Computed values

Within DFT-PBEsol, monoclinic ordered MnHgSe0.5Te1.5 in Cm (lattice fixed to that of Zn2Hg2SeTe3) (remark: doubtful: it relaxed to a cell whose proportions differ from the given one's by over 8%) is found to have a density of states N(E) averaged over approximately E_F ± 0.2 eV of 0.280 states/eV per atom, a DOS spin polarization near E_F of -39.73 % and a largest atomic spin magnetic moment of 4.163 μ_B.

Within DFT-PBEsol, Ni2AgCuAl6 in P3m1 (+1.5% shear strain between [0001] and [11-20]) is found to have a density of states N(E) averaged over approximately E_F ± 0.2 eV of 0.207 states/eV per atom, a strain energy per atom of 0.747 meV/atom and a shear stress of 1.121 GPa.

cubic antiperovskite Ba3SnO (ε_biax = -1.5% in the (001) plane) was studied in hybrid DFT (HSE06), where its theoretical minimum direct energy gap equals 0.182 eV.

Within PET-OMAD-S (machine-learned potential), rhombohedral Hf3ZrCN2 in R3m (+1.5% uniaxial strain parallel to [11-20]) is found to have a mean atomic volume of 14 A^3/atom.

Within r²SCAN+rVV10, ScMnIr4 in F-43m (remark: not the ground state) is found to have a magnetic moment of 0.9 Bohr magnetons per atom.

hexagonal Ag3Sn in P63/mmc (ε_biax = -0.8% in the (10-10) plane) was studied in DFT-PBEsol, where its mean atomic volume equals 18 A^3/atom. In experiments on unstrained Ag3Sn (Pmmn), the volume is 18.49 Å³/atom (diffraction).

Within HISS, rhombohedral Ca3Ni7SiGe in R-3m (R-3m ordering, 0% unlike pairs) is found to have a theoretical E_gap of 0.0 eV.

Within DFT-PBEsol, NaCrHfTe4 in Cm is found to have a largest atomic spin magnetic moment of 2.983 μ_B.